[r²SCAN+U] AuCr2LiO4 (Cm): net magnetization = 0.00 Bohr magnetons per atom
[r²SCAN+U] FeO6SiSr2 (Fm-3m): mean atomic volume = 11.1 Å³ per atom
[G0W0@r²SCAN] CdCs2S2 (Ibam), start: r²SCAN: smallest vertical quasi-particle gap at the G₀W₀ level with an r²SCAN reference = 4.00 eV, difference between the direct and fundamental band gaps (G0W0 from r2SCAN) = 0.04 eV
[r²SCAN+U+rVV10] Cl9Cs3HgMn2 (R-3m): largest atomic magnetic moment = 4.47 μB, magnetic polarization J = 0.00 T, magnetic energy difference ΔE = E_other − EFM (lowest-energy other order) = -20 meV per magnetic atom
[DFT-PBE] Li2Se4SnSr (I-42m): mean atomic volume = 26.1 Å³ per atom
[DFT-PBE] HfRu2P2 (I4/mmm): E_f = -0.79 eV per atom
[DFT (r2SCAN)] LaOPZn (P4/nmm): shear elastic modulus = 45 GPa, Young's modulus E = 113 GPa
[hybrid DFT (HSE06)] FLi (Fm-3m): mean atomic volume = 8.1 Å³ per atom [expt.: volume 8.17 Å³/atom (diffraction)]
[r²SCAN+rVV10] CuMnSe4VZn (I-4): E_f = -0.69 eV per atom
[hybrid DFT (HSE06)] Rb2SnTe5 (I4/mcm): calculated minimum direct energy gap = 1.20 eV
[r²SCAN+U+rVV10] F3W (Pm-3m): largest atomic magnetic moment = 1.49 μB, magnetic polarization J = 0.00 T, magnetic energy difference ΔE = E_other − EFM (lowest-energy other order) = -113.5 meV per magnetic atom
[DFT-PBEsol] CoTe (P63/mmc): E_f = -0.11 eV per atom [expt.: formation enthalpy -37.6 kJ/mol (NiAs type, 298 K)]